DFT results

| Formula | Space group | Case | Theory | Remark | Result | experiment |
|---|---|---|---|---|---|---|
| Mg$_{4}$GeSiO$_{8}$ | C2/m | - | PBE | - | average of the 6 shortest interatomic distances from the Ge site 1.949 Å | - |
| HfReS2Se2 | P3m1 | - | LDA (VWN) | - | theoretical energy band gap 0.00 eV | - |
| Ta$_{2}$O$_{5}$ | I4/mmm | - | PBEsol | - | theoretical energy band gap 1.39 eV | Ta2O5 (orthorhombic): band gap = 4.1 eV |
| SnSi$_{3}$O$_{8}$ | P2/m | -0.75% uniaxial strain parallel to [001] | PBEsol | without LO-TO splitting | highest Γ-point phonon frequency 920 cm^-1 | - |
| In$_{2}$PI | P3m1 | (0001)-plane biaxial strain: -0.8% | LDA | - | average DOS within approximately ±0.4 eV of the Fermi level 0.204 states/eV per atom | - |
| α-quartz SiO2 | P3221 | at 6 GPa | PET-OMat-S (machine-learned potential) | - | cell volume per atom 11.7 Å3/atom | SiO2 (P3221) at ambient pressure: volume = 13.03 Å³/atom (diffraction) |
| nevskite (BiSe) | - | (0001)-plane biaxial strain: -1% | PBE+D3(BJ) | - | elastic strain energy 1.453 meV per atom; direction-averaged in-plane stress σ$_{ip}$ (positive for tension) -0.794 GPa | - |
| MoSe$_{2}$ | - | two-dimensional crystal, +2.25% in-plane biaxial strain | Stillinger-Weber (force field) | - | elastic strain energy 12.85 meV per atom; mean normal membrane stress (tension positive) 2.753 N/m | - |